Calculated properties

Compound	Symmetry	Case	Functional	Remark	Result	experimental value
monoclinic strontium carbonate	P21/m, no. 11	-	DFT-r2SCAN	-	volume 13.3 Å³ per atom	SrCO3 (Pnma): volume 12.76 Å³/atom (diffraction)
Pd2Cu	P63/mmc	-	DFT-r2SCAN	-	density 11.00 g/cm³; mean distance to the nearest neighbour 2.615 Å; lattice constant a 2.719 Å; lattice constant c 13.03 Å; mean distance from the Pd site to its 12 nearest neighbours 2.717 Å	-
tetragonal CdRu3SiGe	I4/mmm, no. 139	-	DFT-PBEsol	-	energy of formation -0.25 eV per atom	-
rhombohedral Sb	R-3m	+3.38% shear strain between [1-100] and [0001]	r2SCAN+D3(BJ)	-	density of states within about 0.2 eV of the Fermi level 0.057 states/eV per atom	-
tetragonal AuK2Cs2Cl3	P4/mmm, no. 123	-	DFT (LDA)	-	bulk modulus 19 GPa	-
orthorhombic Fe2RuIrSr2Si4	C222, no. 21	-	PET-OMat-S (machine-learned potential)	-	lowest optical phonon at the zone centre (negative if imaginary) 117.9 cm⁻¹	-
Mg2AgInS4	I-42m	-	MACE-MPA-0 (machine-learned potential)	without LO-TO splitting	top optical phonon 313 cm⁻¹	-
cubic CuAuSr2	Fm-3m, no. 225	-	DFT-HSE06	-	volume 28.4 Å³ per atom	-